Simulation summary

[sX-LDA] CsNaZn₂Sb₂ in P3̄m1: calculated smallest direct gap = 0.918 eV
[r2SCAN] Pb₃Sn₃S₄Se₂ in P3m1, ε_[0001] = +2%, uniaxial: calculated smallest direct gap = 0.388 eV
[HSE06] RbLiTeO₄ in I4̄: calculated smallest direct gap = 4.942 eV
[BEEF-vdW] Al2Te5 in Cmc21: calculated smallest direct gap = 1.242 eV
[LDA] Bi₄Se₃O₄ in Amm2, -1.2% biaxial strain parallel to (010): calculated smallest direct gap = 0.850 eV
[PBEsol+D3] Ba₂AuP in Fm3̄m, -1.5% biaxial strain parallel to (111): calculated smallest direct gap = 0.708 eV
[GW (G0W0 from r2SCAN)] Cu₂InGaSe₄ in I4̄: calculated smallest direct gap = 0.469 eV
[LDA] PbSiO₄ in Cmmm: calculated smallest direct gap = 0.242 eV
[HSE06] Ag₂AlGaS₄ in I4̄: calculated smallest direct gap = 2.710 eV
[evGW0@r2SCAN] Al₆PAs₅ in P4̄m2, under 4 GPa pressure: calculated smallest direct gap = 2.007 eV
[HSE06] Sr₂CaBN₃ in P4/mmm: calculated smallest direct gap = 1.734 eV
[HSE12s] W₂SeS₂Te in Cm, ε_[001] = +0.5%, uniaxial: calculated smallest direct gap = 0.847 eV
[PBEsol] half-Heusler HfCoBi: calculated smallest direct gap = 1.456 eV
[GW (G0W0 from HSE06)] chalcopyrite zinc germanium arsenide, under 2 GPa pressure: calculated smallest direct gap = 1.537 eV [observed: ZnGeAs2 (I-42d) at ambient pressure: band gap = 1.16 eV (thermal gap, extrapolated to 0 K, conductivity)]
[HLE17] alpha-vanadia in Pmmn, +3% biaxial (100) strain at constant perpendicular cell length: calculated smallest direct gap = 2.192 eV [observed: unstrained V2O5 (Pmmn): smallest direct gap = 2.3 eV (powder, diffuse reflectance)]
[r2SCAN] zinc(II) oxide (ZnO) in R3m, ε_[0001] = +4.5%, uniaxial: calculated smallest direct gap = 1.073 eV [observed: unstrained ZnO (wurtzite, P63mc): band gap = 3.2 eV]